DFT results

HSE06 gives chalcopyrite AgGaS$_{2}$ (on the r2SCAN structure) (remark: on the structure from r²SCAN) an ε$_{∞}$ of 5.73. As measured, it has an electronic permittivity of 5.7 (optical reflectivity).
r2SCAN gives BiSbTeSe$_{2}$ (R3m) an ε$_{∞}$ of 18.4. In experiments on BiSbTeSe2 (alloy, R-3m), the electronic permittivity is 35 (in the basal plane, infrared reflectance and interference fringes).
BLYP gives hardystonite (Ca$_{2}$ZnSi$_{2}$O$_{7}$) an ε$_{∞}$ of 2.97.
revPBE+D3 gives La$_{2}$MgTiO$_{6}$ (P2$_{1}$/c) an ε$_{∞}$ of 5.19.
r2SCAN predicts that BaZnF$_{4}$ (Cmc2$_{1}$) (on the r2SCAN+rVV10 structure) has an ε$_{∞}$ of 2.43.
HSE06+D3 predicts that chalcopyrite ZnSnP2 (I-42d) has an ε$_{∞}$ of 9.47. In experiments on it, the electronic permittivity is 8.08 (chalcopyrite, 300 K).
r2SCAN gives rocksalt NaBr (Fm$\bar{3}$m) (on the r2SCAN+D4 structure) an ε$_{∞}$ of 2.73. Measurements on it find an electronic permittivity of 2.59.
r2SCAN predicts that orthorhombic CsPbBr$_{3}$ (Pnma) (on the r2SCAN+D4 structure) has an ε$_{∞}$ of 4.04.
HSE06 predicts that BN (F-43m) has an ε$_{∞}$ of 4.40. Measurements on BN (F-43m) find an electronic permittivity of 4.5 (cubic, 300 K).
PBEsol predicts that BaSm2Ti4O12 (Pm) has an ε$_{∞}$ of 6.11.
r2SCAN gives cubic Mg$_{2}$Ge an ε$_{∞}$ of 13.0. Experimentally, it has an electronic permittivity of 13.9.
HSE06+D3 gives rutile ZnF$_{2}$ an ε$_{∞}$ of 2.30.
PBE+D3 predicts that scheelite-type BaWO4 (I41/a) has an ε$_{∞}$ of 3.44.
r²SCAN+D3 gives body-centered tetragonal NbO$_{2}$ (I4$_{1}$/a) an ε$_{∞}$ of 9.83. In experiments on it, the electronic permittivity is 7.2 (low-temperature phase (distorted rutile), in the basal plane, 298 K, IR reflectance oscillator fit).
HSE06+D3 predicts that β-Bi$_{2}$Mo$_{2}$O$_{9}$ (remark: D3 may have made this false) has an ε$_{∞}$ of 4.71.
revPBE predicts that orthorhombic PrScO$_{3}$ has an ε$_{∞}$ of 4.90.